DFT results

Calculations on a Na_{Ba} center in cubic perovskite BaMoO3 [Pm-3m, No. 221] (7.14% Na) with OFR2 yield a DOS within ~0.4 eV of EF of 0.401 states/eV per atom.
With r2SCAN+SOC, we obtain for a V_{Ga}^{0} center (3-fold site) in trigonal La2Cu3Ga6 [P31m, No. 157] (33-atom cell) a DOS within ~0.4 eV of EF of 0.486 states/eV per atom.
Calculations on Rh8CoNi [P2/m] with OFR2 yield a DOS within ~0.4 eV of EF of 1.331 states/eV per atom, a spin polarization P close to the Fermi level of -7.18 % and a maximum atom-resolved spin moment of 1.831 Bohr magnetons.
With GGA-PBEsol, we obtain for tetragonal MnNiCd6 [P4/mmm, No. 123] a DOS within ~0.4 eV of EF of 0.441 states/eV per atom, a spin polarization P close to the Fermi level of -21.00 % and a maximum atom-resolved spin moment of 3.640 Bohr magnetons.
Calculations on a neutral Pd vacancy in Pd2Ag5 [C2/m] (28-atom cell) with GGA-PBEsol yield a DOS within ~0.4 eV of EF of 0.289 states/eV per atom.
With HSE12s, we obtain for Zr4ZnCdO [P-1] a DOS within ~0.4 eV of EF of 0.610 states/eV per atom and an energy relative to the composition-weighted average of Zr4Zn2O and Zr4Cd2O in their C2/m forms of 14.64 meV/atom.
With AM05, we obtain for UAsTe [P4/nmm] a DOS within ~0.4 eV of EF of 2.263 states/eV per atom, a spin polarization P close to the Fermi level of 82.76 % and a maximum atom-resolved spin moment of 2.141 Bohr magnetons. As measured, UAsTe (I4/mmm) has an ordered moment of 1.59 μB (for U, 4.2 K, neutron powder diffraction).
Calculations on tetragonal Pt3Al [I4/mcm, No. 140] with HSE yield a DOS within ~0.4 eV of EF of 0.373 states/eV per atom.